Task: estimate the r²SCAN, quasi-harmonic to first order result for AlRuReO₆ (P4₂nm).
Answer: r2SCAN-calculated average linear thermal expansivity at T = 300 K 4.1 ppm/K, linear thermal expansivity α averaged from 300 K to 1000 K using the r2SCAN meta-GGA 5.6 ppm/K and mode-averaged Grüneisen parameter at 300 K calculated with the r²SCAN functional 1.10

Q: What does r²SCAN, quasi-harmonic to first order give for ScPdAs (P6̄2m)?
A: The r2SCAN-calculated average linear thermal expansivity at T = 300 K is 13.4 ppm/K, the linear thermal expansivity α averaged from 300 K to 1000 K using the r2SCAN meta-GGA is 13.9 ppm/K, the mode-averaged Grüneisen parameter at 300 K calculated with the r²SCAN functional is 2.22, the isochoric temperature derivative of pressure at 300 K from r2SCAN is 5.07 MPa/K, the linear thermal expansion coefficient along the a axis at 300 K (r2SCAN) is 16.2 ppm/K and the linear thermal expansion coefficient along the b axis at 300 K (r2SCAN) is 16.2 ppm/K.

Q: What does r²SCAN, quasi-harmonic to first order give for NaLiF2 (Fd-3m)?
A: The r2SCAN-calculated average linear thermal expansivity at T = 300 K is 40.2 ppm/K, the mode-averaged Grüneisen parameter at 300 K calculated with the r²SCAN functional is 1.99 and the isochoric temperature derivative of pressure at 300 K from r2SCAN is 7.01 MPa/K.

Q: What does r²SCAN, quasi-harmonic to first order give for Ru₄Pt₄Sb (Cmmm)?
A: The r2SCAN-calculated average linear thermal expansivity at T = 300 K is 8.3 ppm/K, the linear thermal expansivity α averaged from 300 K to 1000 K using the r2SCAN meta-GGA is 8.7 ppm/K, the mode-averaged Grüneisen parameter at 300 K calculated with the r²SCAN functional is 2.24 and the isochoric temperature derivative of pressure at 300 K from r2SCAN is 5.68 MPa/K.

Q: What does r²SCAN, quasi-harmonic to first order give for Lu₂H₂TeSe (P3m1)?
A: The r2SCAN-calculated average linear thermal expansivity at T = 300 K is 11.9 ppm/K, the linear thermal expansivity α averaged from 300 K to 1000 K using the r2SCAN meta-GGA is 13.7 ppm/K, the mode-averaged Grüneisen parameter at 300 K calculated with the r²SCAN functional is 1.66 and the isochoric temperature derivative of pressure at 300 K from r2SCAN is 2.90 MPa/K.

Q: What does r²SCAN, quasi-harmonic to first order give for ferruccite (NaBF₄) (Cmcm)?
A: The r2SCAN-calculated average linear thermal expansivity at T = 300 K is 48.9 ppm/K and the mode-averaged Grüneisen parameter at 300 K calculated with the r²SCAN functional is 1.54.
As measured, NaBF4 (Cmcm) has a linear thermal expansion coefficient of 84.3 10⁻⁶/K (293 to 513 K, synchrotron powder XRD).

Q: What does r²SCAN, quasi-harmonic to first order give for Li₂NbO₂F (P6₃/mmc)?
A: The r2SCAN-calculated average linear thermal expansivity at T = 300 K is 16.1 ppm/K, the mode-averaged Grüneisen parameter at 300 K calculated with the r²SCAN functional is 1.70, the linear thermal expansion coefficient along the a axis at 300 K (r2SCAN) is 11.5 ppm/K, the linear thermal expansion coefficient along the b axis at 300 K (r2SCAN) is 11.5 ppm/K and the coefficient of linear thermal expansion parallel to c at 300 K from DFT with the r2SCAN functional is 25.4 ppm/K.

Q: What does r²SCAN, quasi-harmonic to first order give for Na₂TiTeO₆ (R3)?
A: The r2SCAN-calculated average linear thermal expansivity at T = 300 K is 13.5 ppm/K, the linear thermal expansivity α averaged from 300 K to 1000 K using the r2SCAN meta-GGA is 15.2 ppm/K, the mode-averaged Grüneisen parameter at 300 K calculated with the r²SCAN functional is 1.21 and the isochoric temperature derivative of pressure at 300 K from r2SCAN is 3.03 MPa/K.

Q: What does r²SCAN+D4, quasi-harmonic to first order give for Zr₂Ir₂BiSb (P3m1)?
A: The r2SCAN-calculated average linear thermal expansivity at T = 300 K is 6.7 ppm/K, the linear thermal expansivity α averaged from 300 K to 1000 K using the r2SCAN meta-GGA is 6.9 ppm/K and the mode-averaged Grüneisen parameter at 300 K calculated with the r²SCAN functional is 1.70.

Task: estimate the r²SCAN+rVV10, quasi-harmonic to first order result for CuMgScS3 (R3m).
Answer: r2SCAN-calculated average linear thermal expansivity at T = 300 K 13.3 ppm/K, linear thermal expansivity α averaged from 300 K to 1000 K using the r2SCAN meta-GGA 14.3 ppm/K and mode-averaged Grüneisen parameter at 300 K calculated with the r²SCAN functional 1.60

Task: estimate the r²SCAN, quasi-harmonic to first order result for KC₄N₃ (R3̄c).
Answer: r2SCAN-calculated average linear thermal expansivity at T = 300 K 62.4 ppm/K and mode-averaged Grüneisen parameter at 300 K calculated with the r²SCAN functional 0.94